| Crystal | Symmetry | System | Theory | Remark | Result | experiment |
|---|---|---|---|---|---|---|
| amorphous InGaZnO4 of low density (5.53 g/cm³) | - | O atom (bonded to 1 In and 1 Ga at 1.80 to 2.00 Å), defect-free, quenched sample 6 | HSE06 on r2SCAN geometries | such values missed their lab check; a learned potential made the glass | C_Q(¹⁷O) 5.11 MHz | - |
| post-reaction complex for the gas-phase ligand metathesis In(CH3)3 + BH3 → InH(CH3)2 + BH2CH3 | - | singlet state | ωB97X-D3(BJ) | - | r_B–C (bond formed during the reaction) 1.60 angstrom; Mayer bond order for the boron–carbon bond established in the course of the reaction 1.15 | - |
| Si(100)-(2×1) fully covered by NH2–Si–Si–H dimers, all oriented the same way within the row | - | etch step (*Si)2(*SiH)Si(NH2) + HCl(g) → (*Si)2(*SiH)SiCl + NH3(g) (HCl replacing NH2), supercell cross-section 1.18 nm² | r2SCAN+rVV10 | the saddle covers only a later part of the step; so low a frequency is only rough | TS imaginary frequency (lower bound) 132 cm^-1 | - |
| amorphous InGaZnO_x (In/Ga/Zn molar ratio 4/2/3) | - | O atom (bonded to 1 Ga and 2 Zn at 1.90 to 1.94 Å), no defects, quench #6 | LAK on r2SCAN geometries | such values missed their lab check; a learned potential made the glass | C_Q(¹⁷O) 3.26 MHz | - |
| gas-phase reaction MnCp(CO)2(NCMe) → MnCp(CO)(NCMe) + CO | - | NCMe: acetonitrile | ωB97M(2)//PBE0-D3(BJ) | this method missed its lab check; far from the other functionals | DH_298 (bond dissociation enthalpy) 266.4 kJ mol⁻¹ | - |
| α-quartz silicon dioxide | P3_221, trigonal | Al dopant on a Si site (AlSi), charge 0, spin 1/2, about C1 symmetry, nucleus: Si with 4 O at 1.60 to 1.62 Å, 3.56 Å from the atom with the most spin | HSE06 hybrid DFT | HSE06, which gave the structure, may spread the hole too far; the isotropic part lacks core polarization | ²⁹Si a_iso 2.61 MHz; ²⁹Si anisotropic HFCC A_aniso (A∥ = A_iso + 2A_aniso) -0.36 MHz | - |
| P42/nmc tetragonal Hf0.5Zr0.5O2 containing 6.25% titanium on the metal sites | - | polar-phase (111) in-plane lattice, ε∥ = 0%, this phase in its lowest-energy epitaxial orientation, single quasirandom Hf15Zr15Ti2O64 supercell | DFT (PBEsol) | the same calculation in r2SCAN+rVV10 missed its lab check | relative energy (polar Pca2_1 film = 0) 36.3 meV per formula unit | - |
| Ni(PF3)3(ads) → Ni(PF3)2(ads) + PF3(ads) on mixed-terminated (Al/Ni) NiAl(110) | - | - | RPBE//rev-vdW-DF2 | an earlier saddle may be higher | ETS − EIS, with the adsorbed reactant as initial state 0.23 eV | - |
| polar Pca2₁ phase of Hf0.5Zr0.5O2 with 6.25 cat.% Y and compensating vacancies on 1.56% of O sites | - | Hf15Zr15Y2O63 SQS (one configuration), (111) film strained biaxially by -2%, collective polarization reversal, anions crossing the cation planes, Pbcm-mediated | DFT-LDA | the same calculation in r2SCAN+rVV10 missed its lab check; real films switch at far lower fields | intrinsic coercive field for forward switching, from the steepest slope of the energy path 16.5 MV/cm; intrinsic coercive field from the maximum slope of the switching path, backward 15.1 MV/cm | - |
| Zr-substituted rutile TiO2 (1 Zr_Ti per 8-f.u. cell) | - | pseudomorphic (101) film on IrO2, single-domain P-1 phase, ideal rutile frame, at 0 K and constant strain | DFT (PBEsol) | the same calculation in r2SCAN+rVV10 missed its lab check; a very soft mode makes the permittivity uncertain normal to the film; for one orientation of the dopants; undoped rutile TiO2 comes out much too soft | smallest principal value of the zero-frequency dielectric tensor 118; middle principal value of the diagonalised static permittivity tensor 146; static dielectric constant εs (largest principal component) 451 | - |
| diffusion of the Si vacancy along the coherent interface of C54 TiSi2(001) with O-terminated α-quartz SiO2(0001) | - | matched at 1:1 surface cells, rotated by 0.1°, SiO2 strained by -2.9% and -3.4%, with a the shortest axis and c the longest | DFT (PBEsol) | the same calculation in r2SCAN missed its lab check; an idealized interface | migration barrier along [110] 1.50 eV; migration energy barrier for the in-plane direction perpendicular to [110] 1.37 eV; migration barrier along the easiest direction, referenced to bulk 0.88 eV; migration barrier in the easiest direction minus the bulk's, plus the segregation energy -1.73 eV | - |
| 2H-tungsten disulphide | - | Sb dopant on a W site (SbW) | DD-RSH-CAM | - | minimum Sb–S interatomic distance in charge state -1 2.48 angstrom; off-center distance of the Sb dopant, charge state -1 0.11 angstrom | - |
| ordered Hf0.5Zr0.5O2 | Pc, monoclinic | H–Al defect pair (H_i–Al_Hf), polar orthorhombic phase, Hf and Zr in alternate (001) planes, charge -2, C1 symmetry, local vibrational mode: the 3rd highest of 3 | HSE06 at r2SCAN's lattice | - | vibrational wavenumber in the harmonic approximation using a cell with 96 sites and a single k point 1105 cm^-1 | - |
| NiSi | Pnma | - | r2SCAN+rVV10 on rescaled r2SCAN geometries | - | formation energy -0.49 eV per atom | formation enthalpy -86.3 kJ/mol |
| bare β-Si3N4(0001) | - | reaction MeOH → OMe* + H* (dissociative adsorption), 1.50 nm² cell | r2SCAN+rVV10 | - | calculated thin-slab band gap with surface states for the starting surface 2.87 eV; calculated gap between the highest occupied and lowest unoccupied levels of the thin slab bearing the adsorbed products (surface states included) 2.45 eV | - |
| the reaction CH3CO* → CH2CO* + H* on Mo(110) | - | - | rev-vdW-DF2 | - | dTS(C-H), breaking bond 1.55 angstrom; ν_imag of the transition state (magnitude, slab frozen) 992 cm^-1; net QTAIM charge on the adsorbate in the transition state -1.27 e; zero-point vibrational energy correction to the forward reaction barrier -0.13 eV | - |
| Al0.67Sc0.33N:La (8.33 cat%), layered hexagonal structure with the layers fixed flat | - | film constrained in plane to the (0001) net of the wurtzite phase, equibiaxial strain -2%, alloy modeled by one Al28Sc16La4N48 SQS | r2SCAN+rVV10 | - | effective coordination of Al atoms 3.4; mean bond length at Al sites 1.847 angstrom; effective coordination of Sc atoms 4.0; mean bond length at Sc sites 2.044 angstrom; effective coordination of La atoms 4.3; mean bond length at La sites 2.301 angstrom | - |
| dissociative electron capture by Fe(OH) to form Fe + OH⁻ in the gas phase | - | - | ωB97M-V//ωB97X-D3(BJ) | not checked against measurements; a ground state's spin is unsure | 0 K thermochemical limit for the reaction 1.52 eV | - |
| In-Zn-O in the amorphous phase (In:Zn at. ratio 1:3) | - | O atom (neighbours Zn at 1.90 Å (which has 4 O), Zn at 2.04 Å (5 O), In at 2.09 Å (5 O), Zn at 2.22 Å (5 O)), pristine structure from quench run 2, 1 eV line broadening, absolute energy scale set by the measured peak of ZnO | LAK with a full core hole on r2SCAN geometries | such values missed their lab check; a learned potential made the glass | O K-edge absorption onset at a cross section of 0.25 Mb 531.57 eV; spectral centroid Ec of the oxygen K-edge absorption in the range 528 to 548 eV 538.48 eV; oxygen K-edge absorption peak energy (1st of 2 peaks) 533.3 eV; E_peak (O K-edge XAS, 2nd of 2 peaks) 539.0 eV | - |
| Ru(0001) with 1.0 F per nm² on its terrace | - | etch step *RuO3 + *F → RuO3F(g) (the Ru is an adatom, and takes F from the terrace), 1.01 nm² cell | RPBE//r2SCAN+rVV10 | not checked against measurements; a structure isn't fully relaxed; its electronic state is in doubt; other bonds change too; the open-shell product is less sure | product desorption energy 3.35 eV | - |
| gaseous AlF3(AsH3) | - | - | PBE0-D3(BJ) | - | total dipole moment 5.33 D; highest occupied molecular orbital (HOMO) energy -9.74 eV; calculated HOMO/LUMO gap, ΔEH-L 8.63 eV; ZPE correction to the electronic energy 84.8 kJ mol⁻¹; entropy at 298 K and standard pressure 370 J/(mol K); harmonic frequency of the strongest IR band 894 cm^-1 | - |
| gaseous SiF3Br⁻ | - | doublet, anion of: bromotrifluorosilane | ωB97X-D3(BJ) | - | charge on the Si atom from Hirshfeld population analysis (HPA) 0.25 e; Hirshfeld q_min(F) -0.29 e; Hirshfeld charge of the most positive fluorine atom -0.26 e; charge on the Br atom from Hirshfeld population analysis (HPA) -0.45 e; integrated spin density on the Si atom (Hirshfeld partitioning) 0.59; minimum stockholder (Hirshfeld) spin population at an individual F atom 0.03 | - |
| titanium disilicide (TiSi2) | Fddd, orthorhombic | Zn dopant on a Si site (ZnSi) | PBEsol on r2SCAN geometries | not checked against measurements | defect formation energy of dissolved Zn, chemical potentials fixed by bulk Zn and bulk Si 1.30 eV | - |
| unsupported 6-cation-layer slab model of the rutile (P42/mnm) TiO2 (101) surface | - | after in-plane lattice relaxation, areas referred to the as-cut slab, bare surfaces | HSE06 on r2SCAN+rVV10 geometries | this method missed its lab check; the k-mesh can miss a band edge | E_vac − E_VBM(bulk) averaged over both surfaces 7.60 eV | - |